1. brannerite-type zinc metavanadate, uniaxially strained by +2% along [001], zero transverse strain: mBJ hole effective mass (harmonic mean over directions) 1.585 m_0
2. HoSBr [Pmmn], with the lattice vectors of HoSI: rev-vdW-DF2 maximum local spin moment 3.744 μB
3. Nb2Pt [P4/nmm]: optB86b-vdW average DOS within approximately ±0.2 eV of the Fermi level 0.841 states/eV per atom
4. InFe7N2 [P4/mmm]: PBEsol formation energy from the elements -0.15 eV per atom
5. VAlSe4 [P2/m]: rev-vdW-DF2 ρ 5.107 g/cm^3, average nearest-neighbor distance 2.497 Å, lattice parameter along the a axis 6.233 Å, lattice constant b 3.403 Å, unit-cell parameter c 6.363 Å, ∠(a, c) of the conventional cell 108.4 deg
6. SnMnTl2Te4 [I-42m], (001) biaxial strain, ε = +2%: HSE06 theoretical bandgap energy 1.18 eV
7. CoMo5W2 [Pmmm]: HSE06 average DOS within approximately ±0.2 eV of the Fermi level 0.418 states/eV per atom, spin polarization near EF 19.80 %, maximum local spin moment 2.064 μB
8. CeZnPb [P63/mmc]: SevenNet-l3i5 (machine-learned potential) elastic stiffness coefficient c44 25.37 GPa, Poisson's ratio (Voigt–Reuss–Hill average) 0.368, speed of sound (longitudinal, polycrystalline) 2.660 km s⁻¹, polycrystalline transverse sound velocity 1.214 km s⁻¹, ΘD (elastic) 138.6 K
9. silver thiogallate [Amm2]: PBEsol average volume per atom 21.4 Å³/atom [lab value: AgGaS2 (I-42d): volume = 21.15 Å³/atom (diffraction)]
10. BiInBa2P [P2_1/m], at p = 0.5 GPa: v2-sregTM theoretical bandgap energy 0.00 eV
11. BiLuC3N6 [R3]: LAK theoretical min. direct gap 3.429 eV
12. Ni6Ta7 [R-3m]: MACE-MPA-0 (machine-learned potential) (remark: without LO-TO splitting) highest-frequency Γ mode without LO–TO splitting 297 cm^-1
13. CsCrTe2 [R3m]: r2SCAN magnetic moment per atom 0.75 μB/atom
14. PtCaBa [P4/nmm]: PBEsol lowest Γ-point phonon frequency excluding acoustic modes (imaginary reported as negative) 41.91 cm^-1
15. Cd2Ca3Ge4 [C2/m]: SCAN (remark: doubtful: it includes the strain energy of another functional's geometry) formation energy from the elements -0.52 eV per atom
16. B20 cobalt monogermanide, (111) biaxial strain, ε = +0.75%: PET-OMat-S (machine-learned potential) E(ε) − E(0) 1.199 meV/atom, average in-plane stress (tensile positive) 2.053 GPa
17. BaSi4O9 [C2]: BLYP (remark: doubtful) hole effective mass (harmonic mean over directions) 2.207 m_0
18. Pd2KCs3H4 [Amm2]: PBEsol arithmetic mean of the Voigt and Reuss shear moduli 5.14 GPa, modulus of elasticity (Hill average) 13.84 GPa, Poisson's ratio (Voigt–Reuss–Hill average) 0.345, speed of sound (longitudinal, polycrystalline) 2.212 km s⁻¹, polycrystalline transverse sound velocity 1.076 km s⁻¹
19. Mn3TaZr2 [P4/mmm]: PBEsol (remark: doubtful) spin polarization near EF -27.43 %
20. CoHgC4N4Se4 [I-4], (001) biaxial strain, ε = -0.8%: PBEsol (remark: doubtful: it relaxed to a cell whose proportions differ from the given one's by over 8%) CBM effective mass 2.34 m_0
21. MgV4Co5 [P4/mmm]: PBEsol average volume per atom 12.1 Å³/atom
22. TaRhNi4 [F-43m], -2% biaxial strain in the (111) plane: r2SCAN average volume per atom 11.6 Å³/atom
23. ferrous pyrophosphate [P2_1/c]: r2SCAN (remark: doubtful) hole effective mass (harmonic mean over directions) 8.650 m_0
24. TaRh2B4 [Immm]: PBEsol+DMFT maximum long-time d-shell magnetic moment in the paramagnetic phase 0.041 μB, largest equal-time local magnetic moment of any d shell 1.259 μB, quasi-particle mass in units of the bare band mass 1.054
25. scandium aluminate [P6_3/mmc]: r2SCAN lowest Γ-point phonon frequency excluding acoustic modes (imaginary reported as negative) -71.51 cm^-1
26. FePb2SbO6 [Fm-3m]: PET-OMat-S (machine-learned potential) (remark: not the ground state) lowest Γ-point phonon frequency excluding acoustic modes (imaginary reported as negative) -129.7 cm^-1
27. Mo5MgSe8 [F-43m]: B1WC theoretical bandgap energy 0.91 eV
28. AlAg2Ti [P4/mmm]: HSE12 lowest Γ-point phonon frequency excluding acoustic modes (imaginary reported as negative) 85.04 cm^-1
29. GaAu2Mg [Fm-3m], (001) biaxial strain, ε = +2.4%: LDA (remark: doubtful) mean magnitude of the group velocity on the Fermi surface 10.07 10⁵ m/s
30. IrIn2BiO8 [Cmmm], +1.6% biaxial strain in the (001) plane: PBEsol+SOC average DOS within approximately ±0.4 eV of the Fermi level 0.282 states/eV per atom, maximum local spin moment 0.590 μB, maximum absolute site-resolved orbital moment m_orb 0.012 μB
31. TaW5Ti [Fmm2]: MACE-MPA-0 (machine-learned potential) (remark: without LO-TO splitting) highest-frequency Γ mode without LO–TO splitting 228 cm^-1
32. NiPdFe [I4mm]: HISS (remark: doubtful: it relaxed to a cell whose proportions differ from the given one's by over 8%) theoretical bandgap energy 0.00 eV